Calculations on MgPtPd2 (P4/mmm) (-2% biaxial strain in the (001) plane) with LDA yield a density of states within about 0.2 eV of the Fermi level of 0.955 states/eV per atom, a mean Fermi velocity of 3.956 10⁵ m/s and a mean in-plane stress, positive in tension of -3.741 GPa.

Calculations on Mo4IrRh3 (I4/mmm, #139) with HSE06 yield a formation energy of -0.26 eV per atom.

Calculations on D019 WIr3 with HSE06 yield a volume of 14.2 Å³ per atom. In the lab, WIr3 (P63/mmc) shows a volume of 14.35 Å³/atom (diffraction).

With M08-SO, we obtain for ScIn3Se6 (R3, #146) (on the lattice of ScIn3S6) a computed band gap of 3.87 eV.

Calculations on Cd4S2SeTe (R3m) (-0.75% uniaxial strain along [1-100]) with GGA-PBEsol yield a volume of 27.7 Å³ per atom.

Calculations on SrWO4 (Cmc2_1, #36) with HSE06 yield a computed band gap of 3.61 eV.

Calculations on Y2SbTe (R-3m, #166) with r²SCAN yield a density of states within about 0.2 eV of the Fermi level of 0.393 states/eV per atom, a mean Fermi velocity of 6.753 10⁵ m/s, a Drude plasma energy (mean over directions) of 4.409 eV, a Drude plasma energy (in the basal plane) of 4.528 eV, a Drude plasma energy (along c) of 4.160 eV and a resistivity times mean free path, ρλ (mean over directions) of 19.08 10⁻¹⁶ Ω m².

Calculations on Mo2Ru (Fd-3m) with MACE-MPA-0 (machine-learned potential) yield a volume of 15.1 Å³ per atom.

Calculations on white tin (Sn) (+1.2% biaxial strain in the (100) plane) with GFN1-xTB (tight binding) (remark: doubtful) yield a volume of 21.4 Å³ per atom. Measurements on unstrained Sn (I41/amd) find a volume of 27.06 Å³/atom (298 K, diffraction).

Calculations on HgZnS2 (Pna2_1, #33) with r²SCAN yield a volume of 22.5 Å³ per atom.

Calculations on W2Si (I4/mcm, #140) with r²SCAN yield a density of 15.20 g/cm³, a mean distance to the nearest neighbour of 2.514 Å, a lattice constant a of 5.945 Å, a lattice constant c of 4.892 Å and a mean distance from the W site to its 15 nearest neighbours of 2.911 Å.

With HSE06, we obtain for TaW3 (P4/mmm, #123) a density of states within about 0.2 eV of the Fermi level of 0.292 states/eV per atom and a mean Fermi velocity of 8.695 10⁵ m/s.

Calculations on ReIr5 (Cmmm, #65) (+3% biaxial strain in the (001) plane) with OFR2 yield a volume of 14.7 Å³ per atom.

With vdW-DF3-opt2, we obtain for Sc2GeS (P6_3/mmc, #194) a formation energy of -1.45 eV per atom.

Calculations on Mn2InSn (P4/mmm, #123) with AM05 (remark: not the ground state; doubtful: it includes the strain energy of another functional's geometry) yield a formation energy of 0.32 eV per atom.

Calculations on Ta3W2N5 (P-6m2, #187) with GGA-PBEsol yield an elastic constant C33 of 757.3 GPa, an elastic constant C44 of 157.9 GPa, a Poisson's ratio (Hill average) of 0.275, a longitudinal speed of sound in a polycrystal of 6.419 km/s, a transverse speed of sound in a polycrystal of 3.574 km/s and an elastic Debye temperature of 542.9 K.

With r²SCAN, we obtain for BaMoPO6 (P312) (remark: not the ground state) a mean electron effective mass of 1.12 electron masses.

Calculations on AgBTe2 (C2/m, #12) with HSE06 yield a volume of 25.1 Å³ per atom.

Calculations on Sr3OS2 (P-3m1, #164) with HSE06 yield a formation energy of -2.37 eV per atom.

Calculations on Sn2Ge2STe3 (Pm, #6) with LDA yield a formation energy of -0.16 eV per atom.

With r²SCAN, we obtain for LiBaSH (P4/nmm, #129) a density of 3.452 g/cm³, a mean distance to the nearest neighbour of 2.511 Å, a lattice constant a of 4.383 Å, a lattice constant c of 8.883 Å and a mean distance from the S site to its first shell of neighbours of 2.365 Å.

With HSE06, we obtain for MgCd2HgTe4 (P-42m) (at 2 GPa) a computed band gap of 1.57 eV.

Calculations on AlNbO4 (P2/c) (+1% biaxial strain in the (100) plane) with GGA-PBEsol (remark: without LO-TO splitting) yield a highest zone-center phonon frequency of 824 cm⁻¹.

Calculations on Al2C (P6_3/mmc, #194) with rev-vdW-DF2 (remark: doubtful) yield a density of states within about 0.2 eV of the Fermi level of 0.051 states/eV per atom.